Simulation summary

Formula & Space group & System & Theory & Remark & Result & measured \\
\hline
Nb8C3N5 & Amm2 & +1.5% uniaxial strain along [010] & PBEsol & - & length of lattice vector a 2.963 Å; b lattice parameter 11.55 Å; c-axis length 10.25 Å; density 8.040 g/cm^3; nearest-neighbor distance averaged over all atoms 2.229 Å; shortest Nb–X distance (X in the first shell) 2.225 Å & - \\
ordered In0.25Ga0.25Al0.5Sb & Pmm2 & under 2 GPa & PBEsol & - & volume 29.3 Å³/atom & - \\
PdNi2 & P63/mmc & - & PET-OMat-S (machine-learned potential) & - & elastic constant C11 198.6 GPa; elastic constant C12 260.5 GPa; elastic constant C13 74.80 GPa; elastic constant C33 356.0 GPa; elastic constant C44 11.93 GPa & - \\
Pb3SSe2 & Immm & biaxially strained by +2.4% in the (001) plane & PBE & - & volume 30.0 Å³/atom & - \\
BN & - & sheet, -1.5% biaxial strain in its plane & r2SCAN & - & conduction band minimum below the vacuum level 0.79 eV & - \\
ordered Cd0.5Hg0.5S & P3m1 & - & PBEsol & - & bulk modulus B0 61 GPa & - \\
Hf8Al2C3N3 & P-3m1 & - & MACE-MPA-0 (machine-learned potential) & - & bulk modulus B0 189 GPa & - \\
NaScZr2O6 & P4/mmm & - & MACE-MPA-0 (machine-learned potential) & - & wavenumber of the lowest-lying optical phonon at the Brillouin zone centre (negative if imaginary) -314.5 1/cm & - \\
1T-TiTe2 & P-3m1 & -0.8% biaxial strain in the (0001) plane & r2SCAN+D3(BJ) & without LO-TO splitting & top zone-centre optical mode 280 1/cm & - \\
Cu2AlSe2 & I4/mmm & - & PBEsol & - & formation energy -0.06 eV per atom & - \\
CoAgCu2 & Pmm2 & - & EAM (force field) & - & volume 13.3 Å³/atom & - \\
ZrSnSe4 & - & nanosheet, +2.4% in-plane uniaxial strain perpendicular to the shortest lattice vector & PBEsol & - & workfunction 5.98 eV & - \\
ordered Ga0.75Al0.25N & Cm & biaxially strained by +2% in the (001) plane & PBEsol & - & calculated lowest direct band-gap energy E_dir 1.960 eV & Ga0.75Al0.25N (alloy, P63mc): band gap 3.95 eV (film, 106 nm, 300 K, spectroscopic ellipsometry) \\
YInAlN3 & P3m1 & - & PBEsol & - & bulk modulus B0 191 GPa & - \\
Pt & - & - & RPBE & - & elastic constant C44 65.36 GPa; isotropic Poisson ratio (VRH) 0.391; polycrystalline P-wave velocity 3.869 km s⁻¹; polycrystalline shear wave velocity 1.640 km s⁻¹; elastic Debye temperature θD 219.2 K & C44 76.5 GPa (fcc), Poisson's ratio 0.39 (298 K), longitudinal speed of sound 3.96 km/s (298 K), transverse speed of sound 1700 m/s, or 1.7 km/s (298 K, approximate typical value), Debye temperature 229 K \\
NaFeO2 & C2/m & - & PBE+U & - & net magnetization 0.00 μB/atom & NaFeO2 (R-3m): saturation moment per atom 1.25 μB (in a saturating field, pulsed-field magnetization to 25 T) \\
defect chalcopyrite CdGa2Se4 & I-4 & biaxially strained by -2% in the (001) plane & PET-OMat-S+D3(BJ) (machine-learned potential) & - & volume 25.1 Å³/atom & unstrained CdGa2Se4 (I-4): volume 25.28 Å³/atom (diffraction) \\
CuGaBr4 & - & sheet & PBEsol & - & conduction band minimum below the vacuum level 4.80 eV & - \\
NaLaSi4 & Pmmm & - & PBEsol & - & formation energy -0.26 eV per atom & - \\
GeSi2N4 & Imma & -0.8% biaxial strain in the (001) plane & PBEsol & - & direction-averaged hole mass mh (harmonic mean) 0.698 mₑ; strain energy Es 2.012 meV atom⁻¹; average in-plane normal stress (+ tensile, − compressive) -4.412 GPa & - \\
GeSe2 & I-42d & uniaxially strained by +4.5% along [001] & PBEsol & - & volume 26.8 Å³/atom & - \\
WC-type TaN & - & - & PBEsol & without LO-TO splitting & top zone-centre optical mode 555 1/cm & - \\
SnSe2 & - & sheet, +1.2% uniaxial strain in its plane, at right angles to a shortest lattice vector & r2SCAN & - & calculated bandgap energy 1.01 eV & - \\
Na2HCl & R-3m & - & PBEsol & - & volume 18.3 Å³/atom & - \\